LDA predicts that TaC on ten monolayers of aluminum nitride on GaN strained by −2.2%, with indium in plane 4 of the channel (remark: planes in order from the GaN) has a sheet density of 15.1 10¹²/cm², a mean barrier height ⟨Φ$_B$⟩ of 2.28 eV, a buckling of the flattest nitride plane of 0.58 Å, a 2DEG depth of 7.82 Å and a subband energy separation of 1.19 eV. r2SCAN meta-GGA predicts that YAlSi2 (space group P-3m1) has a net magnetization of 0.00 μB/atom. r²SCAN+D4 gives NbO$_2$Br (niobium dioxide bromide) (space group Pbcm, orthorhombic) a ρ of 4.84 g cm⁻³ and a decomposition energy ΔE$_d$ (compound minus competing phases) of -9 meV atom⁻¹. r²SCAN+rVV10 predicts that TlBi(AsO4)2 (space group C2) has a net magnetization of 0.00 μB/atom. DFT-LDA predicts that Al$_8$Cr$_4$Th (space group I4/mmm, tetragonal) has a ρ of 5.63 g cm⁻³ and a DOS(E$_F$) of 0.90 per eV per atom. band alignment in G0W0 (on r²SCAN's bands) predicts that the (001) facet of AlTlF$_6$ (space group P2$_1$/c, monoclinic) has a G0W0 ionization potential of 12.82 eV and an E$_{vac}$ − E$_{CBM}$ (G0W0, most stable face) of 5.67 eV. r²SCAN+rVV10 gives SnSiS4 (space group C2/m) a cell volume per atom of 22.6 A^3/atom. r2SCAN meta-GGA gives the (001) surface of K2Pd6Sb (space group C2/m) an E$_{vac}$ − E$_F$ of 3.00 eV. r2SCAN meta-GGA predicts that Sr2GaTaO6 (space group I4/m) has a formation enthalpy of -3.05 eV/atom. r2SCAN meta-GGA gives NdB3O6 (space group C2/c) (remark: 4f levels left out) a theoretical minimum direct band gap of 6.29 eV. r2SCAN meta-GGA gives GdPt3Ge (space group No. 99) a maximum atomic magnetic moment μ$_{max}$ of 7.02 Bohr magnetons, a saturation magnetisation μ_0M_s of 0.00 T, a spin polarization ratio at the Fermi energy (absolute value) of 0.0 % and a FM stabilisation energy against the most favourable competing order of -5 meV per magnetic atom. PBEsol predicts that Si: the Si(001) surface with 1 F, 1 Si and 1 H added, structure 4b74e0 has a ΔE vs. initial structure of -0.74 eV. DFT (PBE) predicts that ZnCu$_4$Ir (space group Cmmm, orthorhombic) has a ρ of 11.13 g cm⁻³, a decomposition energy ΔE$_d$ (compound minus competing phases) of 38 meV atom⁻¹, a cohesive energy of 3.78 eV/atom and a DOS(E$_F$) of 0.41 per eV per atom. r2SCAN meta-GGA gives BeCuLaAs$_2$ (space group P3m1, trigonal) a ρ of 6.06 g cm⁻³, a cohesive energy of 4.25 eV/atom and a DOS(E$_F$) of 0.034 per eV per atom. PBE predicts that hBN:C [C_B at (0,0), (1,0), (1,1) + C_N at (0,0), (1,0), (2,1), strain (0%, +1.4%)] has a zero-phonon line of 1.998 eV, a Huang–Rhys S factor of 2.06, a permanent dipole difference of the optical transition of 13.3 D and a T$_1$ energy above the ground state of 1.61 eV. r2SCAN meta-GGA gives Mg2Pt2GeSi (space group P21/m) a ρ of 9.04 g cm⁻³, a decomposition energy ΔE$_d$ (compound minus competing phases) of 19 meV atom⁻¹, a cohesive energy of 4.60 eV/atom and a DOS(E$_F$) of 0.28 per eV per atom. r²SCAN+rVV10 predicts that the (211) facet of cubic antiperovskite Sr$_3$AsN has a surface formation energy of 0.90 J m-2. r2SCAN meta-GGA predicts that the (110) facet of Ga$_2$Ir (space group Fm$\bar{3}$m, cubic) has an E$_{vac}$ − E$_F$ of 4.61 eV. DFT (PBE) predicts that NiAs-type titanium monosulphide has a formation enthalpy of -1.44 eV/atom. Experiment gives TiS (P63/mmc) a formation enthalpy of -271.96 kJ/mol (NiAs type, 298 K). PBEsol ΔSCF, scaled to measurement predicts that YAcF6 (space group P-6) has an estimated lowest 4f→5d absorption energy of Ce³⁺ of 5.13 eV. r2SCAN meta-GGA gives GaY$_4$S$_3$ (space group I4/mmm, tetragonal) a ρ of 4.84 g cm⁻³, a decomposition energy ΔE$_d$ (compound minus competing phases) of -9 meV atom⁻¹, a cohesive energy of 5.45 eV/atom and a DOS(E$_F$) of 0.23 per eV per atom. r2SCAN meta-GGA predicts that La3BiO4I4 (space group P4mm) has a net magnetization of 0.00 μB/atom. r2SCAN meta-GGA gives Al$_4$FeTc (space group F222, orthorhombic) a formation enthalpy of -0.35 eV/atom. DFT (PBEsol) predicts that B2 nickel monoaluminide has a formation enthalpy of -0.67 eV/atom. In experiments on NiAl (Pm-3m), the formation enthalpy is -117.6 kJ/mol (298 K, solid alloy from solid Ni and Al). HSE06 hybrid DFT predicts that V$_2$InCs$_3$O$_8$ (space group P$\bar{3}$m1, trigonal) has a theoretical minimum direct band gap of 5.10 eV. DFT (PBEsol) gives Mg2TiNi2 (space group I4mm) a net magnetization of 0.00 μB/atom. r²SCAN+rVV10 gives RaSeS (space group P2$_1$/m, monoclinic) a cell volume per atom of 32.0 A^3/atom. DFT (PBE) predicts that Sn$_2$PtIr (space group P$\bar{3}$m1, trigonal) has a formation enthalpy of -0.40 eV/atom. DD-r²SCANH with spin-orbit coupling gives LaO$_2$H$_2$Br (space group P2$_1$/m, monoclinic) a DD-r²SCANH direct–fundamental gap difference E$_g$,dir − E$_g$ of 0.00 eV. r2SCAN meta-GGA gives a neutral missing O atom in CuYO$_3$ (space group P6$_3$/mmc, hexagonal) (O-rich limit) a defect formation energy of -0.17 eV. r2SCAN meta-GGA gives the (012) facet of CoWP (space group Pnma, orthorhombic) (treated as non-magnetic) a surface formation energy of 2.32 J m-2. r²SCAN+D4 predicts that Bi$_2$LaO$_4$Br (space group P4/mmm, tetragonal) has a net magnetization of 0.00 μB/atom.